First-principles data

Calculations on C15 Rh₂Ho with rVV10 yield a volume of 18.1 Å³ per atom. In the lab, it shows a volume of 17.06 Å³/atom (diffraction).
Calculations on ZnCs₂Ge₃Se₈ (P2₁2₁2₁) with HSEsol yield a lattice parameter a of 7.563 Å, a unit-cell parameter b of 12.903 Å and a c of 17.547 Å. As measured, it has a = 7.576, b = 12.619, c = 17.654 Å (293 K, diffraction, on the paper's own axes).
Calculations on rock-salt EuTe (Fm-3m) with vdW-DF3-opt2 yield a net spin moment of 3.50 μB/atom.
With DD-r2SCANH with spin-orbit coupling, we obtain for rhombohedral zinc germanate (on the r2SCAN structure) a calculated band gap of 5.67 eV. Experimentally, it has a band gap of 4.68 eV.
Calculations on orthorhombic tin(II) sulfide (Pnma) with optB86b-vdW yield a ΔH_f of -0.54 eV per atom. In the lab, it shows a formation enthalpy of -100 kJ/mol (298 K).
With revPBE+D3, we obtain for srebrodolskite (dicalcium ferrite) a calculated minimum vertical gap between the valence and conduction bands of 0.40 eV.
With RPA, we obtain for full-Heusler TiRu₂Si (on the r2SCAN structure) (remark: from hcp Ti) a ΔH_f of -0.89 eV per atom.
Calculations on CuCdSe₂O₆ (P2₁/c) with r2SCAN yield a cohesive energy of 3.65 eV per atom.
With r2SCAN, at 300 K with vibrations, we obtain for RbTi₂P₃O₁₂ (R3̄c) a volume of 13.2 Å³ per atom. Experimentally, RbTi2P3O12 (R-3c) has a volume of 12.97 Å³/atom (295 K, diffraction).
Calculations on lanthanum zirconate pyrochlore with HSEsol yield a volume of 13.9 Å³ per atom. As measured, it has a volume of 14.35 Å³/atom (diffraction).
Calculations on Ni₂Mo₃O₈ (nickel molybdenum oxide) (P6₃mc) with PBE yield a calculated minimum vertical gap between the valence and conduction bands of 0.45 eV.
With revPBE, we obtain for cadmium telluride (CdTe) a volume of 37.4 Å³ per atom. Experiment gives it a volume of 34.01 Å³/atom (diffraction).
Calculations on GdAgGe (gadolinium silver germanide) (P6̄2m) with r2SCAN0 yield a ΔH_f of -0.70 eV per atom.
Calculations on tin selenohypodiphosphate (Sn₂P₂Se₆) (P2₁/c) with r2SCAN+D3 yield a lattice parameter a of 6.850 Å, a unit-cell parameter b of 7.678 Å, a c of 11.902 Å and a β of 124.34 °. Measurements on it find a = 6.808, b = 7.682, c = 11.667 Å (single crystal, 293 K, single-crystal X-ray diffraction, on the paper's own axes).
With DD-RSH-CAM with spin-orbit coupling, we obtain for silver niobium oxide (AgNbO₃) (Pbcm) (on the r2SCAN structure) a calculated minimum vertical gap between the valence and conduction bands of 3.95 eV. Experiment gives it a band gap of 2.8 eV (polycrystal, UV-vis absorption).
Calculations on ZnCr2O4 (Fd-3m) with optB88-vdW yield a single-crystal elastic constant C33 of 256 GPa, a single-crystal elastic constant C44 of 74.3 GPa and a single-crystal elastic constant C66 of 74.3 GPa.
Calculations on RbCuZrSe₃ (rubidium copper zirconium selenide) (Cmcm) with revPBE yield a ΔH_f of -1.09 eV per atom.
Calculations on tetragonal bismuthyl iodide (on the r2SCAN+rVV10 structure) with G₀W₀@r2SCAN, plus r2SCAN's shift by spin-orbit coupling yield a calculated minimum vertical gap between the valence and conduction bands of 2.42 eV. When it is measured, the smallest direct gap is 1.94 eV (298 K, optical absorption).
With BLYP, we obtain for 3R-silver gallium oxide a ΔH_f of -1.25 eV per atom.
With PBE, we obtain for sodium bromate (NaBrO₃) (P2₁3) a calculated band gap of 4.57 eV. Experimentally, it has an optical gap of 4.85 eV (single crystal, fundamental absorption, indirect transitions, optical absorption).
Calculations on åkermanite (dicalcium magnesium disilicate) with r2SCANh yield a calculated band gap of 6.11 eV. As measured, Ca2MgSi2O7 (P-421m) has an optical gap of 7.0 eV (roughly, between 10 K and room temperature, from the excitation spectra of Eu²⁺).
Calculations on LaAu intermetallic (Pnma) with optB86b-vdW yield a volume of 27.0 Å³ per atom.
Calculations on rhombohedral antimony tritelluride (R3̄m) with r2SCAN+D3 yield a bulk modulus B of 30 GPa. Measurements on it find a bulk modulus of 36.1 GPa (alpha, rhombohedral, powder, equation of state from earlier experiments).
Calculations on hcp Tb (P63/mmc) with vdW-DF2 yield a single-crystal elastic constant C33 of 78.0 GPa, a single-crystal elastic constant C44 of 19.7 GPa and a single-crystal elastic constant C66 of 22.2 GPa. Experimentally, it has a C33 of 74.4 GPa (single crystal) and a C44 of 21.4 GPa (single crystal, 295 K, ultrasonic pulse superposition).
With B3LYP, we obtain for bismuth copper oxyselenide (BiCuOSe) (P4/nmm) a lattice parameter a of 3.973 Å and a c of 9.286 Å. Experimentally, it has a = 3.926, c = 8.925 Å (tetragonal layered, XRD refinement).
Calculations on Ba2YCu3O7 (Pmmm) with rVV10 yield an aggregate shear modulus of 55.5 GPa, an E_iso of 144 GPa, a ν (polycrystalline) of 0.297, a single-crystal elastic constant C11 of 211 GPa, a single-crystal elastic constant C12 of 120 GPa and a single-crystal elastic constant C13 of 66.6 GPa. In the lab, it shows a shear modulus of 38.5 GPa (291 K, bulk YBCO with microcracks), a Young's modulus of 157.9 GPa (powder, 0 K, ultrasonic pulse-echo) and a Poisson's ratio of 0.26.
With optB88-vdW, we obtain for α-quartz-type gallium orthoarsenate (P3₁21) a calculated minimum vertical gap between the valence and conduction bands of 3.21 eV.
With PBEsol, Reuss's bound at 300 K, on the crystal relaxed again in that, we obtain for tetragonal barium tungstate a bulk modulus B of 59 GPa. In experiments on it, the bulk modulus is 57 GPa (scheelite, powder x-ray diffraction under pressure).
Calculations on chalcopyrite copper gallium disulfide (on the r2SCAN structure) with HISS yield a calculated minimum vertical gap between the valence and conduction bands of 2.73 eV. Experiment gives it a band gap of 2.35 eV (powder, 295 K, diffuse reflectance).
With BLYP, we obtain for NbMn2 (P63/mmc) (remark: in its own antiferromagnetic order) a net spin moment of 0.00 μB/atom.
With HSE06+D3, we obtain for CaFe4Sb12 (Im-3) a volume of 21.8 Å³ per atom.
Calculations on Tb4GaSbS9 (Aea2) (on the r2SCAN structure) with CAM-B3LYP (remark: 4f levels left out) yield a calculated band gap of 5.92 eV. Experiment gives it a band gap of 2.44 eV (orthorhombic).